ordered Cd₀.₂₅Zn₀.₇₅S (space group P-43m) by PBEsol -> ΔE_f -0.8 eV per atom
cubic PbVO₃ by r2SCAN+rVV10 (remark: doubtful: it includes the strain energy of another functional's geometry) -> ΔE_f -2.2 eV per atom
YPaO4 (space group I41/amd) by MACE-MPA-0+D3(BJ) (machine-learned potential) -> ΔE_f -4.0 eV per atom
CsScMo2O8 (space group P-3m1), +1% uniaxial strain along [1-100] by PBE -> calculated VBM–CBM gap 3.6 eV
Hf₄ZrC₄O (space group R3m), uniaxial strain ε = -0.8% along [1-100] by MACE-MPA-0 (machine-learned potential) -> energy difference ΔE with respect to the unstrained lattice 1.089 meV/atom, applied uniaxial stress (σ > 0 for tension) -3.492 GPa
BaB₂ZrO₆ (space group R-3), (0001) biaxial strain, ε = -2% by PBEsol -> mean atomic volume 13 Å^3/atom [observed: unstrained BaB2ZrO6 (R3c): volume = 13.07 Å³/atom (diffraction)]
chalcopyrite copper aluminum disulfide (space group I-42d) by PET-MAD-S 1.6 (machine-learned potential) -> mean atomic volume 18 Å^3/atom [observed: volume = 18.38 Å³/atom (diffraction)]
InGaPAs (space group P3m1), uniaxial strain ε = +0.75% along [0001] by PBEsol -> energy difference ΔE with respect to the unstrained lattice 0.494 meV/atom, applied uniaxial stress (σ > 0 for tension) 0.970 GPa
NaYbS₂ (space group R-3m), uniaxial strain ε = +1% along [0001] by LAK (remark: 4f levels left out) -> calculated VBM–CBM gap 3.0 eV [observed: unstrained NaYbS2 (R-3m): band gap = 2.7 eV (optical absorption)]
ScBN₂ (space group P-6m2) by r2SCAN+rVV10 -> mean atomic volume 15 Å^3/atom
Sn₂CSe₆ (space group C222), external pressure of 1.5 GPa by PET-OMat-S+D3(BJ) (machine-learned potential) -> mean atomic volume 32 Å^3/atom
CdZn₄SSe₄ (space group Imm2) by r2SCAN -> hole effective mass (harmonic mean over directions) 0.294 mₑ